Computed values

- BaPbZr2O6 in I-42m: r2SCAN (remark: doubtful) electron effective mass 0.49 m0
- RuCo7 in P4/mmm: WC average DOS within approximately ±0.2 eV of the Fermi level 1.435 states/eV per atom, spin polarization P close to the Fermi level -28.00 %, largest local spin magnetic moment μ_spin 1.690 μB
- CdSe2Zn in R3m: PET-MAD-S 1.6 (machine-learned potential) volume 25.7 Å³/atom
- Ba2O6RuTi in Fm-3m: PBE volume 13.1 Å³/atom
- B4Fe7Ni in Cmm2: PBE magnetic moment 1.01 μB per atom
- InGa3O6 in Cm, -2% uniaxial strain along [001]: revPBE+D3(BJ) theoretical smallest direct gap 1.339 eV; vs experimental value: In0.5Ga1.5O3 (alloy, monoclinic beta-Ga2O3 type (dominant), C2/m): band gap = 4.55 eV (film)
- FePd3 in Fm-3m: PBE average DOS within approximately ±0.2 eV of the Fermi level 0.696 states/eV per atom, avg. Fermi velocity vF 2.983 10⁵ m/s, spin polarization P close to the Fermi level -46.66 %, largest local spin magnetic moment μ_spin 3.306 μB, relative energy vs. the Pm-3m polymorph 86.45 meV per atom; vs experimental value: FePd3 (phase not stated): ordered moment = 3 μB (for Fe)
- Y2SiGeO7 in Cm: PBEsol theoretical band gap 4.45 eV
- B2 RuTi: MS2 volume 14.4 Å³/atom; vs experimental value: volume = 14.47 Å³/atom (diffraction)
- CuFeP2O7 in C2: MACE-MPA-0 (machine-learned potential) lowest zone-centre optic mode frequency (negative when imaginary) 69.96 cm^-1
- R-phase BiFeO3, [0001] axis strained uniaxially by -2%: PBEsol volume 11.9 Å³/atom; vs experimental value: unstrained BiFeO3 (R3c): volume = 12.36 Å³/atom (296 K, diffraction)
- Mo2SSe3, sheet: GFN1-xTB (tight binding) electron effective mass 0.58 m0
- Cs2AgTaS4 in Fddd: HSE06@PBE theoretical smallest direct gap 3.784 eV
- O3PrTi in R-3c, -2% isotropic strain within the (0001) plane: PBE magnetic moment 0.49 μB per atom; vs experimental value: unstrained O3PrTi (phase not stated): saturation moment per atom = 0.1 μB (4.2 K, net moment of non-collinear magnetic structure, magnetization)
- rhombohedral Cl3Cr, uniaxially strained by -2.25% along [11-20], zero transverse strain: rVV10 largest local spin magnetic moment μ_spin 2.623 μB, strain energy per atom 2.605 meV per atom, uniaxial stress (+ tensile, − compressive) -1.701 GPa; vs experimental value: unstrained Cl3Cr (R-3): ordered moment = 2.86 μB (single crystal, for Cr, 5.5 K, single-crystal neutron diffraction)
- MgY2Ni2 in P4/mbm: PBE formation energy per atom -0.38 eV atom⁻¹
- HfO6SiZr in P2: PET-MAD-S 1.6 (machine-learned potential) volume 20.6 Å³/atom
- Al7Cu3Ir2Ru2 in P4mm: PBE volume 13.5 Å³/atom
- NbTa2ReS8 in P3m1: rev-vdW-DF2 lattice constant a 3.304 Å, cell parameter along the c axis 24.06 Å, crystal density 6.554 g/cc, mean NN distance 2.454 Å
- Al3AsGa3P5 in Pmm2, [100] axis strained uniaxially by +0.5%: PBE lattice constant a 3.944 Å, b lattice parameter 11.77 Å, cell parameter along the c axis 5.520 Å, crystal density 3.369 g/cc, mean NN distance 2.391 Å, shortest bond length from Al to its first coordination sphere 2.375 Å
- CdTe2Zn in P4/mmm: LDA average DOS within approximately ±0.2 eV of the Fermi level 0.489 states/eV per atom, avg. Fermi velocity vF 5.505 10⁵ m/s
- BaBr6Pb in R-3m: SCAN theoretical band gap 0.00 eV
- Ni7Al2Ga2 in P-6m2: PBE volume 12.5 Å³/atom
- Al2As4In3Sb in Cm: GW (G0W0@PBEsol) theoretical band gap 0.85 eV